{"compound": "ThTe2Br2", "space_group": "P-1", "method": "r2SCAN+D4", "cell volume per atom [Å^3/atom]": 37}
{"compound": "LiPbSb2", "space_group": "P4/nmm", "method": "r2SCAN+rVV10", "cell volume per atom [Å^3/atom]": 26}
{"compound": "Br6InSb", "space_group": "C2", "method": "vdW-DF-cx", "cell volume per atom [Å^3/atom]": 33}
{"compound": "Cl6Li2Se", "space_group": "P-31m", "method": "DFT (r2SCAN)", "cell volume per atom [Å^3/atom]": 21}
{"compound": "LaLiSn", "space_group": "F-43m", "method": "DFT (r2SCAN)", "cell volume per atom [Å^3/atom]": 27}
{"compound": "Al4B2O9", "space_group": "Cmc21", "method": "DFT (r2SCAN)", "cell volume per atom [Å^3/atom]": 10, "experiment": "Al4B2O9 (C2/m): volume = 10.30 Å³/atom (293 K, diffraction)"}
{"compound": "B4O7Rb2", "space_group": "Fdd2", "method": "r2SCAN+rVV10", "cell volume per atom [Å^3/atom]": 13, "experiment": "B4O7Rb2 (P-1): volume = 12.80 Å³/atom (diffraction)"}
{"compound": "Br6Cs4Mg", "space_group": "R-3c", "method": "DFT (r2SCAN)", "cell volume per atom [Å^3/atom]": 41}
{"compound": "BaP3Pd3Th2", "space_group": "P-6m2", "method": "DFT (r2SCAN)", "cell volume per atom [Å^3/atom]": 22}
{"compound": "MoRe2B4C", "space_group": "P3m1", "method": "DFT (r2SCAN)", "cell volume per atom [Å^3/atom]": 9}
{"compound": "As2MoRu2Ti", "space_group": "P-4m2", "method": "DFT (r2SCAN)", "cell volume per atom [Å^3/atom]": 17}
{"compound": "Cs2Sn2O3", "space_group": "Pnma", "method": "r2SCAN+rVV10", "cell volume per atom [Å^3/atom]": 26, "experiment": "volume = 26.63 Å³/atom (diffraction)"}
{"compound": "CMg2Ti2", "space_group": "P-3m1", "method": "DFT (r2SCAN)", "cell volume per atom [Å^3/atom]": 17}
{"compound": "C2Cl2Nb4P", "space_group": "R3m", "method": "r2SCAN+rVV10", "cell volume per atom [Å^3/atom]": 15}
{"compound": "IPtY", "space_group": "R-3m", "method": "r2SCAN+rVV10", "cell volume per atom [Å^3/atom]": 29}
{"compound": "IrPt3B2", "space_group": "Pm", "method": "DFT (r2SCAN)", "cell volume per atom [Å^3/atom]": 13}
{"compound": "B2O6TaTl", "space_group": "Pmn21", "method": "DFT (r2SCAN)", "cell volume per atom [Å^3/atom]": 14}
{"compound": "As3Cd4Cs", "space_group": "P4/mmm", "method": "DFT (r2SCAN)", "cell volume per atom [Å^3/atom]": 28, "experiment": "volume = 27.29 Å³/atom (200 K, diffraction)"}
{"compound": "AgAuCl4", "space_group": "C2/c", "method": "r2SCAN+rVV10", "cell volume per atom [Å^3/atom]": 24, "experiment": "volume = 24.88 Å³/atom (diffraction)"}
{"compound": "CaCu5-type Cu5Sr", "method": "DFT (r2SCAN)", "cell volume per atom [Å^3/atom]": 16, "experiment": "volume = 16.21 Å³/atom (diffraction)"}
{"compound": "CdH", "space_group": "F-43m", "method": "DFT (r2SCAN)", "cell volume per atom [Å^3/atom]": 15}
{"compound": "CN3Zr4", "space_group": "Pm-3m", "method": "DFT (r2SCAN)", "cell volume per atom [Å^3/atom]": 12}
{"compound": "Na3N", "space_group": "Pm-3m", "method": "r2SCAN+rVV10", "cell volume per atom [Å^3/atom]": 26, "experiment": "volume = 26.37 Å³/atom (293 K, diffraction)"}
{"compound": "Au4Sr5", "space_group": "P21/c", "method": "DFT (PBEsol)", "cell volume per atom [Å^3/atom]": 30}
{"compound": "Ba2Mg2N4Sn", "space_group": "Ibam", "method": "DFT (r2SCAN)", "cell volume per atom [Å^3/atom]": 17}
{"compound": "Sn5Sr19Te24", "space_group": "Pm", "method": "r2SCAN+rVV10", "cell volume per atom [Å^3/atom]": 36}
{"compound": "Fe12P7Zr2", "space_group": "P-6", "method": "DFT (r2SCAN)", "cell volume per atom [Å^3/atom]": 12, "experiment": "volume = 12.00 Å³/atom (diffraction)"}
{"compound": "Lu2Br2Cl", "space_group": "C2/m", "method": "HSE06+D3", "cell volume per atom [Å^3/atom]": 26}
{"compound": "As2KSn2", "space_group": "P63/mmc", "method": "r2SCAN+rVV10", "cell volume per atom [Å^3/atom]": 28}
{"compound": "Bi2In2P2Se3", "space_group": "R3m", "method": "rev-vdW-DF2", "cell volume per atom [Å^3/atom]": 28}
{"compound": "AgBr2Rb", "space_group": "Cmcm", "method": "r2SCAN+rVV10", "cell volume per atom [Å^3/atom]": 33}
{"compound": "Be3O4Sr", "space_group": "P-62c", "method": "DFT (r2SCAN)", "cell volume per atom [Å^3/atom]": 10, "experiment": "volume = 10.21 Å³/atom (diffraction)"}